Calculated properties

We ran r²SCAN+rVV10 on Sn3S5 in P21/m and found that its density ρ is 4.46 g cm⁻³, its energy above the lowest-energy combination of other phases is 12 meV atom⁻¹ and its atomization energy per atom is 3.73 eV atom⁻¹.
We ran r²SCAN+rVV10 on ScCrTaO7 in P1 and found that its density ρ is 5.08 g cm⁻³, its energy above the lowest-energy combination of other phases is 21 meV atom⁻¹ and its atomization energy per atom is 6.40 eV atom⁻¹.
When Ba4Mo2TcO12 in R-3m is calculated with r²SCAN+U, the mean atomic volume is 13.9 Å³ per atom.
When CoSbO2(PO4) in P-1 is calculated with r²SCAN+U+rVV10, the largest atom-resolved magnetic moment is 2.61 Bohr magnetons, the magnetization is 0.00 T and the min(E_non-FM) − EFM is -1 meV per magnetic atom.
We ran HSE06 on ZrO2 in Cmcm and found that its computed direct band gap is 4.67 eV and its computed energy gap including spin-orbit interaction is 4.67 eV. In the lab, ZrO2 (monoclinic, P21/c) shows a smallest direct gap of 5.3 eV (electron energy loss spectroscopy). In the lab, ZrO2 (phase not stated) shows a band gap of 5.8 eV (gate oxide).
We ran r²SCAN on Ca4Lu2Mn3Al9 in C2 and found that its heat of formation is -0.32 eV atom⁻¹.
When Sr3LaWN5 in Cmcm is calculated with r²SCAN, the mean atomic volume is 19.6 Å³ per atom.
We ran r²SCAN on ordered MnSe0.5S0.5 in P-6m2 and found that its maximal altermagnetic spin-splitting energy is 1.12 eV, its average altermagnetic spin splitting is 0.213 eV and its energy by which the lowest altermagnetic ordering is favored over its best non-AM competitor is 55.8 meV per magnetic atom.
When perovskite barium zirconium sulfide in Pnma is calculated with r²SCAN, the compression modulus is 76 GPa.
We ran r²SCAN on barium pernitride in C2/c and found that its heat of formation is -0.68 eV atom⁻¹. Experimentally, it has a formation enthalpy of -41 kcal/mol (298 K).
We ran r²SCAN on ZrPdB in C2 and found that its mean atomic volume is 13.6 Å³ per atom.
When the (11-2) surface of Ca2TiReO6 in P21/c is calculated with r²SCAN, the E_surf is 1.45 J/m^2.
When BaInAlSi in P21/c is calculated with r²SCAN, the mean atomic volume is 27.2 Å³ per atom.
When Zr2WN4 in P-1 is calculated with HSE06, the computed band gap Eg is 0.54 eV.
We ran HSE06 on LiCoRuO4 in Imma and found that its computed band gap Eg is 0.00 eV.
We ran G0W0@r²SCAN on cristobalite-type boron phosphate in I-4 (gap: G0W0) and found that its computed G0W0 direct quasiparticle gap is 11.52 eV.
When PdCrTe2 in P-3m1 is calculated with r²SCAN, the largest atom-resolved magnetic moment is 3.43 Bohr magnetons, the magnetization is 0.00 T, the Fermi-level spin polarization magnitude is 0.00 % and the min(E_non-FM) − EFM is -49 meV per magnetic atom.
When BaIn2O4 in Fd-3m is calculated with r²SCAN, the magnetic moment per atom is 0.00 μB/atom.
When bismuth-II is calculated with r²SCAN+rVV10, the mean atomic volume is 33.2 Å³ per atom. Measurements on Bi (R-3m) find a volume of 35.39 Å³/atom (diffraction).
We ran r²SCAN+U on the (001) surface of Mg3V7Si5O20 in C2/m and found that its E_vac − E_VBM is 4.07 eV.
When SrMo2O6 in Pnma is calculated with r²SCAN, the magnetic moment per atom is 0.00 μB/atom.
We ran r²SCAN on V2GaSn in Cmmm and found that its heat of formation is -0.15 eV atom⁻¹.
We ran r²SCAN on Sc2InN2 in Pmmn and found that its density ρ is 5.38 g cm⁻³, its energy above the lowest-energy combination of other phases is 16 meV atom⁻¹, its atomization energy per atom is 5.73 eV atom⁻¹ and its total density of states (TDOS) at EF is 0.11 per eV per atom.
We ran r²SCAN on LaFeN2 in I-42d and found that its largest atom-resolved magnetic moment is 3.22 Bohr magnetons, its magnetization is 0.00 T and its min(E_non-FM) − EFM is -491.2 meV per magnetic atom.
When YHf3N5 in Cmcm is calculated with r²SCAN, the heat of formation is -1.81 eV atom⁻¹.
We ran r²SCAN on Cu2AgIn3 in P21/c and found that its magnetic moment per atom is 0.00 μB/atom.
When CaIn2Sb2 in R-3m is calculated with r²SCAN+rVV10, the mean atomic volume is 31.8 Å³ per atom.
When Ruddlesden-Popper SrLa2Al2O7 is calculated with r²SCAN, the density ρ is 6.09 g cm⁻³, the energy above the lowest-energy combination of other phases is 8 meV atom⁻¹ and the atomization energy per atom is 6.57 eV atom⁻¹.
We ran r²SCAN on BaNb2Co2As4 in P21/m and found that its density ρ is 6.84 g cm⁻³, its energy above the lowest-energy combination of other phases is 33 meV atom⁻¹, its atomization energy per atom is 4.65 eV atom⁻¹ and its total density of states (TDOS) at EF is 0.48 per eV per atom.
When Y2Si5 in C2/m is calculated with r²SCAN, the density ρ is 3.60 g cm⁻³, the energy above the lowest-energy combination of other phases is 188 meV atom⁻¹, the atomization energy per atom is 4.88 eV atom⁻¹ and the total density of states (TDOS) at EF is 0.33 per eV per atom.
We ran r²SCAN on Th2Sc in Immm and found that its heat of formation is 0.03 eV atom⁻¹.
We ran r²SCAN on CsKSe in Pnma and found that its mean atomic volume is 38.8 Å³ per atom.